DFT results

r2SCAN+D4 predicts that hexagonal NbHfI6 (space group P-62m) (nonmagnetic calculation) has a density of 5.47 g/cm³. r2SCAN+rVV10 gives orthorhombic AuSrTeF (space group Cmme) a net moment of 0.00 μB/atom. r2SCAN+rVV10 gives orthorhombic FeMnRbF6 (space group Pmmm) a density of 3.89 g/cm³, an energy above competing phases of 18 meV/atom and a cohesive energy of 4.47 eV/atom. r2SCAN+rVV10 predicts that K2NiBr6 (space group Fm-3m) has an energy of formation of -0.95 eV/atom. r2SCAN predicts that rhombohedral Sr2AsI (space group R-3m) has a density of 4.33 g/cm³ and a cohesive energy of 3.63 eV/atom. r2SCAN+rVV10 gives orthorhombic InSmBa2Se5 (space group Cmc21) a volume of 30.1 Å³/atom. As measured, it has a volume of 29.67 Å³/atom (153 K, diffraction). r2SCAN+rVV10 gives Y3BiO4Cl4 (space group R3m) a net moment of 0.00 μB/atom. r2SCAN+rVV10 predicts that monoclinic GePN3 (space group C2/c) has a density of 4.81 g/cm³ and a cohesive energy of 4.69 eV/atom. r2SCAN+rVV10 gives orthorhombic SnAu2BaS4 (space group C2221) a calculated least direct gap of 1.32 eV. r2SCAN gives hexagonal LuCsTe2 (space group P63/mmc) a calculated band gap of 1.75 eV. r2SCAN+U gives La2NiMnO6 (space group Fm-3m) a net moment of 0.50 μB/atom. Measurements on La2NiMnO6 (P21/c) find a net moment of 0.495 μB/atom (roughly, at 5 K, from the saturation magnetisation, on a polycrystal). PBE gives orthorhombic ThRaCl6 (space group Fdd2) a density of 2.82 g/cm³ and a cohesive energy of 4.35 eV/atom. r2SCAN gives YCo4B4 (space group P42/n) a largest atomic moment of 0.25 μB, a magnetisation of 0.00 T, a size of the spin polarisation at Fermi level of 0.0 % and a lead of parallel spins over the best other order of -24 meV per magnetic atom. r2SCAN predicts that tetragonal MnBeK4S4 (space group P42/mmc) has a density of 2.30 g/cm³, an energy above competing phases of 69 meV/atom and a cohesive energy of 3.50 eV/atom. r2SCAN gives VO2 (space group P-31m) a volume of 9.5 Å³/atom. Experiment gives VO2 (P21/c) a volume of 9.79 Å³/atom (diffraction). r2SCAN+D4 gives monoclinic P3N3Br8Cl2 (space group Cm) a volume of 29.8 Å³/atom.